Formula & Space group & Case & experiment & Method & Remark & Highest phonon wavenumber at q = 0 (without LO–TO splitting) [cm-1] \\
\hline
GaAl$_4$P$_5$ & Imm2 & - & - & PBEsol & without LO-TO splitting & 447 \\
zinc-blende cadmium(II) telluride & F-43m & -0.5% uniaxial strain along [111] & unstrained CdTe (F-43m): highest zone-centre phonon = 141 cm⁻¹ (Raman scattering) & PBE & without LO-TO splitting & 131 \\
KYHf$_2$O$_6$ & P4/mmm & - & - & SevenNet-0 (machine-learned potential) & without LO-TO splitting & 794 \\
HfSnS$_4$ & P-3m1 & +0.8% biaxial strain in the (0001) plane & - & PBE+D3(BJ) & without LO-TO splitting & 350 \\